## rhombohedral Pb3Sn2Se5 (R-3m)
HSE12 results
calculated smallest direct gap: 0.452 eV

## tetragonal Cs2TeCl4I2 (I4/m), neutral Te antisite on the I site, simulation box of 36 atoms
r2SCAN meta-GGA results
mean radial displacement of the defect's first coordination shell (positive outward): -0.220 Å
max. displacement of host atoms: 0.220 Å

## tetragonal ordered W0.5Mo0.5Rh (I4/mmm), neutral Mo antisite on the W site, simulation box of 32 atoms
r²SCAN+rVV10 results
electronic density of states near the Fermi level (within about 0.4 eV): 0.561 states/eV per atom

## Co3NiSiGe (Pmn21), (100) surface, 7.4 Å film
r2SCAN meta-GGA results
remark: doubtful
E_vac − EF: 4.77 eV

## La3Co2Ge4 (C2/m), Bi substituting for Ge (3-fold site), 1 in 12
DFT-LDA results
electronic density of states near the Fermi level (within about 0.4 eV): 0.724 states/eV per atom

## Sc3AlO (Pm-3m), Zn substituting for Al, 1 in 8
BEEF-vdW results
remark: doubtful: it includes the strain energy of another functional's geometry
substitution energy: 0.21 eV

## tetragonal Pt3Cu (P4/mmm)
PET-OMAD-S (machine-learned potential) results
cell volume per atom: 14.1 Å3/atom

## Au3GaSn (P21/m)
GGA-PBEsol results
min. optical phonon freq. at Γ (imag. as negative): 17.36 cm⁻¹

## monoclinic PdAu2Sn4 (C2/m), (010) surface, 10.4 Å thick
GGA-PBEsol results
electronic density of states near the Fermi level (within about 0.2 eV): 0.427 states/eV per atom

## monoclinic tritin tetroxide (P21/c), Hf on the Sn site (6-fold site), 1 in every 12 substituted
HSE06 hybrid DFT results
calculated largest energy gap near the Fermi level: 2.532 eV
calculated HOMO-LUMO gap: 2.532 eV
observed: Sn3O4 (P21/c): band gap = 2.61 eV (nanostructure, diffuse reflectance)

## cubic CoPt3 (Pm-3m), (111) surface, 11.1 Å thick
PET-OMat-S (machine-learned potential) results
surface energy: 1.56 J m⁻²

## DyAgTe2 (P-421m), (001) surface, 4.7 Å film
HSE06 hybrid DFT results
remark: doubtful
calculated band gap: 2.62 eV